PHF2 (space group #19) | PET-MAD-S 1.6+D3(BJ) (machine-learned potential) | volume: 13.1 Å3/atom
B20 manganese monosilicide (space group #198), (001) in-plane biaxial strain of -1.6% | GGA-PBEsol | volume: 11.0 Å3/atom [observed: unstrained MnSi (P213): volume 11.82 Å³/atom (diffraction)]
ordered WS1.5Se0.5 (space group #156) | r2SCAN+rVV10 | volume: 18.7 Å3/atom
NiAs-type titanium monotelluride | GGA-PBEsol | volume: 20.4 Å3/atom [observed: volume 20.34 Å³/atom (diffraction)]
KRe2S6 (space group #227) | GGA-PBE | volume: 25.9 Å3/atom
beta-chromium phosphate, (001) in-plane biaxial strain of -3% | r2SCAN meta-GGA (remark: not the ground state) | volume: 9.9 Å3/atom [observed: unstrained CrPO4 (Imma): volume 11.74 Å³/atom (diffraction)]
PtPdSi2 (space group #11) | GGA-PBEsol | volume: 14.7 Å3/atom
Mn3FePd3Ni (space group Imm2), +3% uniaxial strain along [100] | GGA-PBEsol (remark: not the ground state) | volume: 13.6 Å3/atom
Hf2Ag (space group #139) | MACE-MPA-0 (machine-learned potential) | volume: 20.6 Å3/atom
LiNi (space group #221) | LAK | volume: 11.5 Å3/atom
wurtzite GaP (space group P63mc) | GGA-PBEsol | volume: 20.1 Å3/atom [observed: GaP (F-43m): volume 20.24 Å³/atom (diffraction)]
FeCoPtNi (space group #47), (001) in-plane biaxial strain of -1% | GGA-PBEsol | volume: 11.9 Å3/atom
CuBiOTe (space group #129), (001) in-plane biaxial strain of +1% | r2SCAN meta-GGA | volume: 19.8 Å3/atom
Ba3TaHf2O9 (space group #123) | SevenNet-l3i5 (machine-learned potential) | volume: 14.6 Å3/atom
ordered AlP0.75Sb0.25 (space group #8) | r2SCAN meta-GGA | volume: 22.5 Å3/atom
BAs (space group Fmm2) | DFT-LDA | volume: 18.1 Å3/atom [observed: BAs (F-43m): volume 13.63 Å³/atom (diffraction)]
Cd2MgZnTe4 (space group #42) | PET-OMat-S (machine-learned potential) | volume: 34.1 Å3/atom
ScGaO3 (space group #194), (11-20) in-plane biaxial strain of -2.4% | DFT-LDA | volume: 10.5 Å3/atom
delta3-molybdenum mononitride, +1.2% [0001] uniaxial strain | PET-OMAD-S (machine-learned potential) | volume: 9.9 Å3/atom [observed: unstrained MoN (P63mc): volume 10.01 Å³/atom (diffraction)]
YAl5N6 (space group #164), 8 GPa | PET-MAD-S 1.6 (machine-learned potential) | volume: 9.0 Å3/atom
Li2O (space group Fm-3m), +3.6% biaxial strain in the (001) plane | r2SCAN+D3(BJ) | volume: 8.5 Å3/atom [observed: unstrained Li2O (Fm-3m): volume 8.22 Å³/atom (diffraction)]
ordered Sc0.5Ga0.5N (space group #123), 6 GPa | SevenNet-0 (machine-learned potential) | volume: 10.5 Å3/atom
AlB2-type vanadium diboride (space group #191) | r2SCAN meta-GGA | volume: 7.8 Å3/atom [observed: volume 7.93 Å³/atom (295 K, diffraction)]
RuRh (space group #164) | SCAN | volume: 13.6 Å3/atom
GeSi5 (space group #119) | r2SCAN meta-GGA | volume: 20.5 Å3/atom
alpha-Si3N4 (space group P31c), +1.5% biaxial strain in the (11-20) plane | GGA-PBEsol | volume: 10.7 Å3/atom [observed: unstrained Si3N4 (P31c): volume 10.49 Å³/atom (diffraction)]
TiTaAl6 (space group #65), (010) in-plane biaxial strain of +1.5% | EAM (force field) (remark: doubtful: it relaxed to a cell whose proportions differ from the given one's by over 8%) | volume: 16.9 Å3/atom
silica (SiO2) (space group #56), (100) in-plane biaxial strain of +2% | GGA-PBEsol | volume: 14.2 Å3/atom [observed: unstrained SiO2 (P3121): volume 12.56 Å³/atom (diffraction)]
Zr2TiSnTe8 (space group #10) | WC | volume: 29.6 Å3/atom
PdAu2In3 (space group #65) | PET-OMAD-S (machine-learned potential) (remark: doubtful: it relaxed to a cell whose proportions differ from the given one's by over 8%) | volume: 20.5 Å3/atom
TaNb2VO10 (space group Pm), at 4 GPa | GGA-PBEsol | volume: 13.1 Å3/atom
zinc-blende ZnS, +1.5% [111] uniaxial strain | PBE+D3(BJ) | volume: 19.5 Å3/atom [observed: unstrained ZnS (F-43m): volume 19.84 Å³/atom (diffraction)]